Calculated properties

| Crystal | Symmetry | Theory | Average volume per atom [Å3/atom] | experimental value |
|---|---|---|---|---|
| La1 P1 Pd2 Pt1 | P4/nmm | r²SCAN | 18.5 | - |
| Cs2 Cu3 F12 Zr1 | P2_1/m | r²SCAN+U | 15.7 | volume = 16.13 Å³/atom (125 K, diffraction) |
| Ge2 La1 Mg1 | Pnma | r²SCAN | 22.9 | - |
| Cl9 K2 O2 Pr4 | P2_1/m | r²SCAN+rVV10 | 25.4 | volume = 25.20 Å³/atom (diffraction) |
| P2 Ti1 W1 | Imm2 | r²SCAN | 14.7 | - |
| Ag2 Mg8 Ru1 | Immm | r²SCAN | 19.1 | - |
| Cu2 Te4 Th1 Tl2 | C2/m | r²SCAN+rVV10 | 29.9 | - |
| Rb1 Sc1 Te3 Zn1 | Cmcm | r²SCAN+rVV10 | 31.7 | - |
| I1 Se1 Zr1 | Pmmn | r²SCAN+rVV10 | 28.9 | - |
| O6 Os1 Rb1 Sb1 | Imma | r²SCAN | 14.7 | - |
| Li2 Mn1 Sb1 Se4 | P2/m | r²SCAN | 21.1 | - |
| Np1 Rb1 S3 | Pm-3m | r²SCAN+rVV10 | 27.6 | - |
| Pd2InGa | P4/mmm | r²SCAN | 16.0 | - |
| In7 Pt2 Pu1 | I4/mmm | r²SCAN | 23.6 | - |
| Fe1 N2 Sr1 | P-1 | r²SCAN | 14.4 | - |
| ordered RbTe0.5S0.5 | Pnma | r²SCAN+rVV10 | 35.7 | - |
| Fe1 La2 O5 | Pnma | r²SCAN+U | 15.2 | - |
| Cs3 Ho2 Pr1 S6 | C2/m | r²SCAN+rVV10 | 29.3 | - |
| I2 In1 Li1 | Pnma | r²SCAN+rVV10 | 35.4 | - |
| Ag2 Br6 K2 Mg1 | C2/m | r²SCAN+rVV10 | 29.9 | - |
| K1 P1 Pb1 | P6_3mc | r²SCAN+rVV10 | 30.6 | - |
| Sc3Ru4Si | P4/mmm | r²SCAN | 15.2 | - |
| C2 Eu1 N2 S2 | C2/c | r²SCAN | 18.4 | volume = 18.84 Å³/atom (diffraction) |
| Au1 Br4 Pu1 | C2/c | r²SCAN+rVV10 | 33.5 | - |